First-principles data

compound  space group  system  functional  remark  result  measured
graphite monofluoride (CF)  -  -  r2SCAN+rVV10  -  atomic volume 8.1 A^3/atom  CF (I41/a): volume = 12.62 Å³/atom (125 K, diffraction)
triclinic FeGe3  P-1  -  r²SCAN  -  formation energy 0.25 eV per atom  -
monoclinic Na11AgBiNb3O16  Cm  -  r2SCANh  -  atomic volume 12.3 A^3/atom  -
AlF3  Pm-3m  (100) surface  r²SCAN  may be polar  surface energy σ 2.87 J m-2  -